Calculated properties

Calculations on hexagonal OsRe (P-6m2, no. 187) (compare: elements) with RPBE yield a RPBE equilibrium volume of 14.73 Å³/atom and a ΔEf (RPBE) of -0.083 eV atom⁻¹.

With RPBE, we obtain for monoclinic Co5Fe2 (C2/m, no. 12) (compare: elements) a RPBE equilibrium volume of 11.65 Å³/atom, a ΔEf (RPBE) of -0.020 eV atom⁻¹ and a RPBE max. site moment of 2.79 μB.

Calculations on HfTe3 (P21/m) (compare: mixture) with RPBE yield a RPBE equilibrium volume of 37.22 Å³/atom and a ΔEf (RPBE) of -0.600 eV atom⁻¹.

Calculations on tetragonal TaHf4N4 (I4/m, no. 87) (compare: mixture) with RPBE yield a RPBE equilibrium volume of 12.90 Å³/atom and a ΔEf (RPBE) of -1.268 eV atom⁻¹.

Calculations on orthorhombic V5B6 (Cmmm, no. 65) (compare: mixture) with RPBE yield a RPBE equilibrium volume of 8.89 Å³/atom and a ΔEf (RPBE) of -0.821 eV atom⁻¹.

Measurements on CaAl2O4 (P21/c) find a volume of 12.76 Å³/atom (diffraction). Measurements on CaAl2O4 (amorphous) find a formation enthalpy of -545 kcal/mol (298 K, glass). With RPBE, we obtain for CaAl2O4 (P21) (compare: structure) a RPBE equilibrium volume of 13.68 Å³/atom and a ΔEf (RPBE) of -2.876 eV atom⁻¹.

Calculations on YNiSi (Pnma) (compare: structure) with RPBE yield a RPBE equilibrium volume of 17.58 Å³/atom and a ΔEf (RPBE) of -0.800 eV atom⁻¹.

In experiments on Al4CoLa (Pmma), the volume is 18.40 Å³/atom (diffraction). Calculations on orthorhombic Al4CoLa (Pmma, no. 51) (compare: mixture) with RPBE yield a RPBE equilibrium volume of 18.69 Å³/atom and a ΔEf (RPBE) of -0.503 eV atom⁻¹.

With RPBE, we obtain for TiTaRu2 (Fm-3m) (compare: mixture) a RPBE equilibrium volume of 15.59 Å³/atom and a ΔEf (RPBE) of -0.539 eV atom⁻¹.

With RPBE, we obtain for MoRhP (Pnma) (compare: mixture) a RPBE equilibrium volume of 13.95 Å³/atom and a ΔEf (RPBE) of -0.579 eV atom⁻¹.

Calculations on hexagonal Al3Pa4 (P6/mmm, no. 191) (compare: mixture) with RPBE yield a RPBE equilibrium volume of 22.56 Å³/atom and a ΔEf (RPBE) of -0.205 eV atom⁻¹.

When Pd7Se2 (P21/c) is measured, the volume is 15.46 Å³/atom (diffraction). Calculations on monoclinic Pd7Se2 (P21/c, no. 14) (compare: mixture) with RPBE yield a RPBE equilibrium volume of 16.64 Å³/atom and a ΔEf (RPBE) of -0.124 eV atom⁻¹.

With RPBE, we obtain for tetragonal Pd2Li2H (P4/mmm, no. 123) (compare: elements) a RPBE equilibrium volume of 12.22 Å³/atom and a ΔEf (RPBE) of -0.371 eV atom⁻¹.

With RPBE, we obtain for beta-Mn-type Re2Mo3C (compare: mixture) a RPBE equilibrium volume of 14.01 Å³/atom and a ΔEf (RPBE) of 0.010 eV atom⁻¹.

Calculations on monoclinic Ir2Bi5O12 (C2/m, no. 12) (compare: mixture) with RPBE yield a RPBE equilibrium volume of 15.33 Å³/atom, a ΔEf (RPBE) of -0.897 eV atom⁻¹ and a RPBE max. site moment of 0.00 μB.

When Fe4Bi2O9 (Pbam) is measured, the volume is 13.34 Å³/atom (diffraction). Calculations on mullite-type Fe4Bi2O9 (compare: mixture) with RPBE yield a RPBE equilibrium volume of 14.59 Å³/atom, a ΔEf (RPBE) of -1.160 eV atom⁻¹ and a RPBE max. site moment of 3.63 μB.

With RPBE, we obtain for rhombohedral InSb2Te4 (R-3m, no. 166) (compare: mixture) a RPBE equilibrium volume of 39.86 Å³/atom and a ΔEf (RPBE) of -0.154 eV atom⁻¹.

In the lab, Ta4BTe8 (Pbam) shows a volume of 25.30 Å³/atom (diffraction). Calculations on orthorhombic Ta4BTe8 (Pbam, no. 55) (compare: elements) with RPBE yield a RPBE equilibrium volume of 29.68 Å³/atom and a ΔEf (RPBE) of -0.407 eV atom⁻¹.

Calculations on tetragonal CoLaSb2 (P4/nmm, no. 129) (compare: mixture) with RPBE yield a RPBE equilibrium volume of 25.31 Å³/atom, a ΔEf (RPBE) of -0.646 eV atom⁻¹ and a RPBE max. site moment of 1.06 μB.

With RPBE, we obtain for orthorhombic TaHfAs (Pnma, no. 62) (compare: mixture) a RPBE equilibrium volume of 18.39 Å³/atom and a ΔEf (RPBE) of -0.635 eV atom⁻¹.

Calculations on rhombohedral RhNi3Y2 (R-3m, no. 166) (compare: elements) with RPBE yield a RPBE equilibrium volume of 16.56 Å³/atom and a ΔEf (RPBE) of -0.507 eV atom⁻¹.

Measurements on GaHf (Pbcm) find a volume of 18.35 Å³/atom (diffraction). With RPBE, we obtain for orthorhombic GaHf (Pbcm, no. 57) (compare: structure) a RPBE equilibrium volume of 19.11 Å³/atom and a ΔEf (RPBE) of -0.475 eV atom⁻¹.

Calculations on cubic Cd3Zr3O (Fd-3m, no. 227) (compare: mixture) with RPBE yield a RPBE equilibrium volume of 19.28 Å³/atom and a ΔEf (RPBE) of -0.711 eV atom⁻¹.

With RPBE, we obtain for ZrNbC2 (R-3m) (compare: elements) a RPBE equilibrium volume of 12.25 Å³/atom and a ΔEf (RPBE) of -0.684 eV atom⁻¹.